Q: What does r²SCAN with HSE06 band edges give for the Mo(V) defect in NaVO2F2 in P21 (in the growth limit that most favours this defect) (remark: further charges may be stable; Its formation energy is below zero at every Fermi level, so either the crystal takes up this defect in bulk, or a competing phase that would limit it isn't listed)?
A: The formation energy with Fermi level at valence band top (charge +1) is -2.95 eV and the formation energy with Fermi level at valence band top (charge 0) is -0.20 eV.

Task: estimate the HSE06 with spin–orbit coupling result for holes in SrLu2O4 (strontium lutetium oxide) in Cmcm.
Answer: Seebeck coefficient at 600 K (doping 1e+18 per cm³) 748 μV/K, Seebeck coefficient at 600 K (doping 1e+19 per cm³) 550 μV/K, Seebeck coefficient at 600 K (doping 1e+20 per cm³) 353 μV/K and Seebeck coefficient at 600 K (doping 1e+21 per cm³) 168 μV/K

Task: estimate the r²SCAN+rVV10 result for Ba2SrZn2Ga2 intermetallic in R-3m.
Answer: quadrupole coupling size (Sr) 1.80 MHz and highest NQR line (Sr) 0.300 MHz

Q: What does DFT-r2SCAN give for TlCr(PO4)2 in R-3?
A: The Curie temperature is 166 K, the spin wave stiffness is 689 meV Å² and the exchange stiffness is 1.9 pJ/m.

Task: estimate the r²SCAN with spin–orbit coupling result for BaCoP (barium cobalt phosphide) in P4/nmm.
Answer: orbital moments (spins along c, Co) 0.012 μB

Q: What does DFT-r2SCAN give for HfMn4Al intermetallic in F-43m?
A: The Curie Weiss temperature is -1650 K.

Task: estimate the DFT-r2SCAN result for Sc5ZrC4 (scandium zirconium carbide) in C2/m.
Answer: field gradient Vzz (Zr) -1.33 ×10²¹ V/m² and field gradient's asymmetry (Zr) 0.37

Q: What does r²SCAN with spin–orbit coupling give for Mn2Pt3Cu in Pmmm?
A: The orbital moments (spins along c, Mn) is 0.028 μB and the orbital moments (spins along a, Mn) is 0.024 μB.

Q: What does DFT-r2SCAN give for Fe7ZnAl4 in P-3m1?
A: The states at the Fermi level per eV per atom of its element (Fe 3d) is 0.53, the states at the Fermi level per eV per atom of its element (Zn 3d) is 0.018 and the states at the Fermi level per eV per atom of its element (Al 3p) is 0.23.

Q: What does DFT-r2SCAN give for Ba3Sr2Au intermetallic in Immm?
A: The plasma frequency is 1.57 eV, the rms Fermi velocity is 2.25 ×10⁵ m/s, the resistivity times mean free path is 52.2 ×10⁻¹⁶ Ω m², the lowest plasma frequency is 1.41 eV, the highest plasma frequency is 1.77 eV and the resistivity times mean free path along best axis is 49.8 ×10⁻¹⁶ Ω m².

Task: estimate the DFT-r2SCAN result for SnSbO4 in Cmmm (300 K).
Answer: frequency below which heat is carried (50%) 78 cm-1 and frequency below which heat is carried (90%) 313 cm-1

Task: estimate the DFT-r2SCAN result for Na2Au in I4/mcm.
Answer: field gradient Vzz (Au) -30.6 ×10²¹ V/m² and field gradient's asymmetry (Au) 0.00

Q: What does DFT-r2SCAN give for CaMoN3 in C2/m (at 600 K)?
A: The median speed (heat carriers along the worst direction) is 2.3 km/s and the median lifetime (heat carriers along the worst direction) is 2.9 ps.

Task: estimate the r²SCAN+U result for A-site-ordered perovskite LaCu3Fe4O12 (300 K).
Answer: lattice thermal conductivity 14 W/(m K), lattice thermal conductivity in 100 nm grains 6.9 W/(m K) and lattice thermal diffusivity 4.5 mm²/s

Task: estimate the DFT-HSE06 result for Cr on Al's site in amorphous HfAl2O5 (mean over sites) (remark: this method failed its lab check; a learned potential made the glass).
Answer: transition level above valence band (+3/+1) 0.79 eV and transition level below conduction band (+3/+1) 4.94 eV

Task: estimate the HSE06 with spin–orbit coupling result for holes in SbN2F5 in Immm (remark: The holes are so heavy that they may hop rather than move in bands, which the calculation assumes).
Answer: Seebeck coefficient at 900 K (doping 1e+18 per cm³) 855 μV/K, Seebeck coefficient at 900 K (doping 1e+19 per cm³) 656 μV/K, Seebeck coefficient at 900 K (doping 1e+20 per cm³) 458 μV/K and Seebeck coefficient at 900 K (doping 1e+21 per cm³) 256 μV/K

Task: estimate the r²SCAN+U result for Eu2GeSe4 in P21.
Answer: Curie Weiss temperature -4.1 K

Q: What does r²SCAN with HSE06 band edges give for Al on Ti's site in TiSn2O4 in P42/mbc (in the growth that favours it most) (remark: further charges may be stable)?
A: The formation energy with Fermi level at valence band top (charge 0) is 1.21 eV and the formation energy with Fermi level at valence band top (charge -1) is 1.49 eV.

Q: What does r²SCAN with spin–orbit coupling give for HgCd3S4 (mercury cadmium sulfide) in Pmn21?
A: The undoped conductivity over relaxation time (600 K) is 6.1e-05 ×10¹⁸ per Ω m s.

Task: estimate the r²SCAN+rVV10 with HSE06 band edges result for an orthorhombic CuTe(001) contact to cubic PbTe(100) (remark: this method failed a lab check: a barrier's change between two metals on one substrate).
Answer: electron barrier 0.18 eV and hole barrier 0.03 eV

Q: What does DFT-r2SCAN give for Na5Eu4Si4O16F in I-4 (at 300 K)?
A: The four phonon percent of heat carrying phonons scattering is 21.

Q: What does DFT-r2SCAN give for the 197Au Mössbauer effect in Fe6Pd5Au intermetallic in Immm?
A: The quadrupole splitting (Au) is 0.52 mm/s, the field gradient Vzz (Au) is 4.91 ×10²¹ V/m² and the field gradient's asymmetry (Au) is 0.16.

Q: What does r²SCAN+U+rVV10 give for RbNiIrCl6 (rubidium nickel iridium chloride) in P312?
A: The field gradient Vzz (Ir) is 1.80 ×10²¹ V/m², the field gradient's asymmetry (Ir) is 0.00, the quadrupole coupling size (Ir) is 35.5 MHz and the highest NQR line (Ir) is 17.8 MHz.

Q: What does r²SCAN+U give for CaVO3 (calcium vanadium oxide) in C2/c?
A: The electron density of states mass is 1.1 m_e, the effective density of conduction states at 300 K is 3e+19 per cm³, the hole mass is 4.4 m_e, the hole density of states mass is 17 m_e and the effective density of valence states at 300 K is 1.8e+21 per cm³.

Q: What does r²SCAN with HSE06 band edges give for interstitial O in LaSb3O9 in Cmcm (in the growth that favours it most)?
A: The formation energy with Fermi level at valence band top (charge +2) is 0.31 eV.

Q: What does G0W0 and the Wannier-Mott model, for the lowest exciton, which may be dark or indirect give for chalcopyrite CuAlSe2 in I-42d (on the r2SCAN structure) (remark: with the binding by the Wannier–Mott model)?
A: The calculated optical gap is 2.41 eV.
In the lab, it shows a band gap of 2.61 eV (diffuse reflectance).

Task: estimate the DFT-r2SCAN result for Y4MgAg2Au intermetallic in R-3m.
Answer: field gradient Vzz (Au) 9.51 ×10²¹ V/m², field gradient's asymmetry (Au) 0.00, quadrupole coupling size (Au) 126 MHz and highest NQR line (Au) 62.9 MHz

Task: estimate the r²SCAN with spin–orbit coupling result for Ni2CoSi (nickel cobalt silicide) in P21/m.
Answer: magnetic anisotropy constant 0.056 MJ/m³ and magnetic anisotropy energy 0.015 meV per magnetic atom

Task: estimate the r²SCAN with spin–orbit coupling result for SrCa3Ni8 intermetallic in R3m.
Answer: magnetic anisotropy constant 0.0037 MJ/m³ and magnetic anisotropy energy 0.0005 meV per magnetic atom

Task: estimate the r²SCAN with HSE06 band edges result for the Cr(Li) defect in Rb2Li14Pb3O14 (rubidium lithium lead oxide) in Immm (at fractional coordinates (0, 0.35, 0.27), position 8l) (remark: further charges may be stable).
Answer: transition level above valence band (0/-2) 3.23 eV and transition level below conduction band (0/-2) 0.19 eV

Task: estimate the r²SCAN+rVV10 result for C18H16FeNO3Re in P-1.
Answer: mean Bader charge (H) 0.06 e and mean Bader charge (C) -0.03 e

Task: estimate the r²SCAN with spin–orbit coupling result for Ni9RhPt2 intermetallic in P4/mmm.
Answer: magnetic anisotropy constant 1.00 MJ/m³, magnetic anisotropy energy 0.088 meV per magnetic atom, magnetic anisotropy field 3.3 T, magnetic hardness parameter 1.45 and bound on the energy product 118 kJ/m³